At the DFT-r2SCAN level, BOF [Pca2_1] (remark: without LO-TO splitting) shows a highest Γ-point phonon frequency of 1349 cm^-1.
At the r2SCAN+rVV10 level, Li6Cd5SnSb4 [I-4] (remark: without LO-TO splitting) shows a highest Γ-point phonon frequency of 315 cm^-1.
At the DFT-r2SCAN level, KTlRe2O8 [Pmn2_1] (remark: without LO-TO splitting) shows a highest Γ-point phonon frequency of 1000 cm^-1.
According to DFT-r2SCAN, Cu4Mo5O17 [P-1] (remark: without LO-TO splitting) has a highest Γ-point phonon frequency of 909 cm^-1.
At the r2SCAN+U level, FeNbO4 [C2/m] (remark: without LO-TO splitting) shows a highest Γ-point phonon frequency of 874 cm^-1. Experimentally, FeNbO4 (monoclinic, ordered wolframite type, P2/c) has a highest zone-centre phonon of 818 cm⁻¹ (powder, Raman).
At the PBE0 level, ScHf2TaO8 [Immm] (remark: without LO-TO splitting) shows a highest Γ-point phonon frequency of 836 cm^-1.
According to DFT-HSE06, Ba3Sc2IrO9 [P-3m1] (remark: without LO-TO splitting) has a highest Γ-point phonon frequency of 785 cm^-1.
At the DFT-r2SCAN level, MgBeSiO4 [Pnma] (remark: without LO-TO splitting) shows a highest Γ-point phonon frequency of 989 cm^-1.
According to r2SCANh, Mg2Ga2(CN2)5 [P1] (remark: without LO-TO splitting) has a highest Γ-point phonon frequency of 2216 cm^-1.
According to DFT-HSE06, ZnTi3O7 [Cc] (remark: without LO-TO splitting) has a highest Γ-point phonon frequency of 865 cm^-1.
At the DFT-r2SCAN level, Ra4Ba2Hf5TiO18 [P-3m1] (remark: without LO-TO splitting) shows a highest Γ-point phonon frequency of 786 cm^-1.
At the r2SCANh level, TlTaO3 [Pm-3m] (remark: without LO-TO splitting) shows a highest Γ-point phonon frequency of 439 cm^-1.
At the DFT-r2SCAN level, Dy2O3 [P-3m1] (remark: without LO-TO splitting) shows a highest Γ-point phonon frequency of 515 cm^-1. As measured, Dy2O3 (Ia-3) has a highest zone-centre phonon of 589 cm⁻¹ (powder, Raman).
According to DFT-HSE06, Pb2HfTiO6 [R3m] (remark: without LO-TO splitting) has a highest Γ-point phonon frequency of 821 cm^-1.
At the r2SCAN+U level, Ti2O3 [Pbca] (remark: without LO-TO splitting) shows a highest Γ-point phonon frequency of 708 cm^-1. Experiment gives Ti2O3 (R-3c) a highest zone-centre phonon of 567 cm⁻¹ (298 K, Eg mode, Raman).
According to r2SCAN+rVV10, Ba5In4Sb6 [Pmmn] (remark: without LO-TO splitting) has a highest Γ-point phonon frequency of 184 cm^-1.
At the HSEsol level, Ba3SiO [P63/m] (remark: without LO-TO splitting) shows a highest Γ-point phonon frequency of 379 cm^-1.
According to r2SCANh, CdTiMoO6 [P3] (remark: without LO-TO splitting) has a highest Γ-point phonon frequency of 834 cm^-1.
According to DFT-r2SCAN, Y2Bi2O7 [P2_1] (remark: without LO-TO splitting) has a highest Γ-point phonon frequency of 669 cm^-1.
According to r2SCAN0, Cs4Al2O4(O2) [C2] (remark: without LO-TO splitting) has a highest Γ-point phonon frequency of 963 cm^-1.
According to r2SCAN+U, Ta2VO6 [P4_2/mnm] (remark: without LO-TO splitting) has a highest Γ-point phonon frequency of 850 cm^-1.
At the DFT-r2SCAN level, Zn2SiO4 [I-42d] (remark: without LO-TO splitting) shows a highest Γ-point phonon frequency of 926 cm^-1.
At the DFT-HSE06 level, α-BiNbO4 (remark: without LO-TO splitting) shows a highest Γ-point phonon frequency of 908 cm^-1. When it is measured, the highest zone-centre phonon is 894 cm⁻¹ (powder, Raman scattering at room temperature).
At the DFT-r2SCAN level, triclinic WO3 [P-1] (remark: without LO-TO splitting) shows a highest Γ-point phonon frequency of 1075 cm^-1.